{"formula": "tetragonal Sr2Ca2Bi2S", "sg": "I4/mmm", "case": "uniaxial strain ∥ [001]: -4.5%", "xc": "GGA-PBEsol", "calculated bandgap [eV]": 0.34}
{"formula": "KTaO3", "sg": "Pm-3m", "xc": "PET-OMat-S (machine-learned potential)", "remark": "without LO-TO splitting", "highest-frequency Γ mode without LO–TO splitting [cm-1]": 507, "measured": "highest zone-centre phonon = 546 cm⁻¹ (single crystal, 300 K, hyper-Raman scattering)"}
{"formula": "gamma-Nb4N3", "sg": "I4/mmm", "xc": "r²SCAN", "average volume per atom [Å³/atom]": 11.9}
{"formula": "hexagonal NaCdP", "sg": "P63/mmc", "xc": "r²SCAN", "mh* (harmonic average over directions) [m_e]": 0.146}
{"formula": "hexagonal NaIO3", "sg": "P63", "xc": "GGA-PBEsol", "remark": "doubtful: two programs disagree under PBEsol", "phonon thermal conductivity along the c-axis at 300 K [W/mK]": 1.403}
{"formula": "tetragonal Mg3Sc4Ta", "sg": "P4/mmm", "xc": "PET-OMat-S (machine-learned potential)", "C44 [GPa]": 47.28, "polycrystalline Poisson's ratio ν (Hill average)": 0.306, "longitudinal wave velocity of the polycrystalline aggregate [km s⁻¹]": 4.654, "shear sound speed (polycrystalline) [km s⁻¹]": 2.461, "Debye temperature (elastic) [K]": 289.3}
{"formula": "monoclinic Rb2TiF4Cl2", "sg": "C2/m", "xc": "r²SCAN", "average volume per atom [Å³/atom]": 21.2}
{"formula": "tetragonal Ir5Pt3", "sg": "P4/mmm", "case": "2.5 GPa", "xc": "HSE06", "lowest zone-center optical phonon frequency (negative if imaginary) [cm-1]": 50.43}